{"compound": "BH₂O₅V", "space_group": "P-1, triclinic", "method": "r²SCAN+U+rVV10", "net moment [μB/atom]": 0.0}
{"compound": "Nb₄O₅", "space_group": "P4₂/nmc, tetragonal", "method": "r²SCAN", "bulk modulus [GPa]": 247}
{"compound": "MgPo", "space_group": "F-43m, cubic", "method": "HSE", "computed band gap [eV]": 1.9}
{"compound": "GaNdO₃", "space_group": "R-3c, rhombohedral", "method": "r²SCAN", "energy of formation [eV/atom]": -2.9}
{"compound": "AuClCsKTe", "space_group": "Cmc2₁, orthorhombic", "method": "r²SCAN", "density [g/cm³]": 4.94, "energy above competing phases [meV/atom]": 47, "cohesive energy [eV/atom]": 3.05, "states at Fermi level [per eV per atom]": 0.01}
{"compound": "Ba₂Pt", "space_group": "Pnma, orthorhombic", "system": "interstitial H atom (Hᵢ)", "method": "r²SCAN", "binding energy of one added H atom [eV]": 0.43, "volume that one added H atom takes up [Å³]": -9.4, "change of the cell's net moment with one H atom added [μB]": 0.00}
{"compound": "MnP-type RhSb", "method": "r²SCAN", "energy of formation [eV/atom]": -0.5}
{"compound": "Ba3Ga2N4", "space_group": "Pnna", "lab value": "volume 18.23 Å³/atom (diffraction)", "method": "r²SCAN", "volume [Å³/atom]": 18}
{"compound": "CaLaOSb", "space_group": "P4/nmm, tetragonal", "method": "r²SCAN+rVV10", "shear modulus [GPa]": 36, "Young's modulus [GPa]": 92}
{"compound": "Ba₂O", "space_group": "Ibam, orthorhombic", "method": "r²SCAN+rVV10", "remark": "the magnetic order is undecided", "net moment [μB/atom]": 0.1}
{"compound": "LaAgOTe", "space_group": "P4/nmm", "method": "r²SCAN", "density [g/cm³]": 7.23, "energy above competing phases [meV/atom]": -9, "cohesive energy [eV/atom]": 5.09}
{"compound": "AcNb4C4", "space_group": "I4/m", "method": "r²SCAN", "net moment [μB/atom]": 0.0}